Calculated properties

| Compound | Space group | Method | Volume [Å³ per atom] | observed |
|---|---|---|---|---|
| Zr2Ga | I4/mcm | r2SCAN-L | 20.4 | volume 20.39 Å³/atom (diffraction) |